RuNiSi2 (space group P4/mmm) by SevenNet-l3i5 (machine-learned potential) (remark: without LO-TO splitting) → highest optical phonon frequency at Γ 325 cm-1
wurtzite copper(I) chloride (space group P63mc) by AM05 (remark: without LO-TO splitting) → highest optical phonon frequency at Γ 263 cm-1; vs measured: CuCl (F-43m): highest zone-centre phonon = 173 cm⁻¹ (single crystal, 80 K, Raman)
Na2NiO2 (space group I4/mmm) by PET-OMat-S (machine-learned potential) (remark: not the ground state; without LO-TO splitting) → highest optical phonon frequency at Γ 760 cm-1
HfZrTi2N4 (space group Pmmm), ε_biax = +0.8% in the (010) plane by PBEsol (remark: without LO-TO splitting) → highest optical phonon frequency at Γ 603 cm-1
AlSi2Se6 (space group C222) by MACE-MPA-0 (machine-learned potential) (remark: doubtful: it relaxed to a cell whose proportions differ from the given one's by over 8%; without LO-TO splitting) → highest optical phonon frequency at Γ 399 cm-1
Al4TeSe2S (space group P3m1) by PET-MAD-S 1.6+D3(BJ) (machine-learned potential) (remark: without LO-TO splitting) → highest optical phonon frequency at Γ 450 cm-1
Ti5CN4 (space group C2/m) by PET-OMat-S (machine-learned potential) (remark: without LO-TO splitting) → highest optical phonon frequency at Γ 663 cm-1
MgCuZn2 (space group Fm-3m) by PBEsol (remark: without LO-TO splitting) → highest optical phonon frequency at Γ 284 cm-1
YAlN2 (space group P4/mmm) by SCAN (remark: without LO-TO splitting) → highest optical phonon frequency at Γ 628 cm-1
MgSn (space group R-3m) by LDA (remark: without LO-TO splitting) → highest optical phonon frequency at Γ 251 cm-1
RbKSn2O3 (space group R-3m) by PBE (remark: without LO-TO splitting) → highest optical phonon frequency at Γ 614 cm-1
MgCoO2 (space group R-3m) by PET-OMat-S (machine-learned potential) (remark: without LO-TO splitting) → highest optical phonon frequency at Γ 542 cm-1
ordered InAs0.5Sb0.5 (space group P3m1), P = 4.5 GPa by optB88-vdW (remark: without LO-TO splitting) → highest optical phonon frequency at Γ 217 cm-1
TaCu (space group P-6m2) by LDA (remark: without LO-TO splitting) → highest optical phonon frequency at Γ 221 cm-1
silver (Ag) (space group R-3m) by r2SCAN (remark: without LO-TO splitting) → highest optical phonon frequency at Γ 142 cm-1
BaWO3 (space group Pm-3m) by r2SCAN (remark: without LO-TO splitting) → highest optical phonon frequency at Γ 576 cm-1
MgPbBi2 (space group P4/mmm) by PET-OMat-S (machine-learned potential) (remark: without LO-TO splitting) → highest optical phonon frequency at Γ 135 cm-1
ReO3-type tungsten trioxide by MACE-MPA-0 (machine-learned potential) (remark: without LO-TO splitting) → highest optical phonon frequency at Γ 576 cm-1
PtInAl2 (space group P-3m1) by PET-OMAD-S (machine-learned potential) (remark: without LO-TO splitting) → highest optical phonon frequency at Γ 299 cm-1
Ga3P2As (space group P3m1), +2.25% [0001] uniaxial strain, lateral dimensions fixed by GFN1-xTB (tight binding) (remark: without LO-TO splitting) → highest optical phonon frequency at Γ 308 cm-1
CdZn5S5Te (space group P3m1) by MACE-MPA-0 (machine-learned potential) (remark: without LO-TO splitting) → highest optical phonon frequency at Γ 314 cm-1
NiSb2 (space group Pnnm), +0.8% biaxial strain in the (010) plane by PET-MAD-S 1.6 (machine-learned potential) (remark: without LO-TO splitting) → highest optical phonon frequency at Γ 236 cm-1
Sc4AlGaN6 (space group C2/m) by r2SCAN (remark: without LO-TO splitting) → highest optical phonon frequency at Γ 679 cm-1
Si4C3Ge (space group P-43m) by PBE (remark: without LO-TO splitting) → highest optical phonon frequency at Γ 638 cm-1
GaAlAs2 (space group P3m1), -1% biaxial strain in the (0001) plane by PBEsol (remark: without LO-TO splitting) → highest optical phonon frequency at Γ 361 cm-1
orthorhombic tridymite (silica) (space group C2221), ε_biax = +2.4% in the (001) plane by PBE (remark: without LO-TO splitting) → highest optical phonon frequency at Γ 1220 cm-1; vs measured: unstrained SiO2 (P42/mnm): highest zone-centre phonon = 966.2 cm⁻¹ (Raman)
zinc selenide (ZnSe) (space group P4/nmm), +3% (001) biaxial strain, out-of-plane dimension fixed by PET-MAD-S 1.6+D3(BJ) (machine-learned potential) (remark: without LO-TO splitting) → highest optical phonon frequency at Γ 236 cm-1; vs measured: unstrained ZnSe (zinc blende, F-43m): highest zone-centre phonon = 205 cm⁻¹ (powder, 300 K, Raman scattering)
SiSn (space group Fmmm), -1.2% biaxial strain in the (010) plane by GFN1-xTB (tight binding) (remark: doubtful: it relaxed to a cell whose proportions differ from the given one's by over 8%; without LO-TO splitting) → highest optical phonon frequency at Γ 505 cm-1
ScInAl2N4 (space group I-4), ε_biax = -1% in the (001) plane by PBEsol (remark: without LO-TO splitting) → highest optical phonon frequency at Γ 682 cm-1
LaY4As5 (space group R-3m) by SevenNet-0 (machine-learned potential) (remark: without LO-TO splitting) → highest optical phonon frequency at Γ 184 cm-1
fluorite-type cobalt disilicide, +4.5% shear deformation between [001] and [110] by LDA (remark: without LO-TO splitting) → highest optical phonon frequency at Γ 360 cm-1
Fe3Co3S8 (space group R-3m) by SevenNet-0 (machine-learned potential) (remark: without LO-TO splitting) → highest optical phonon frequency at Γ 378 cm-1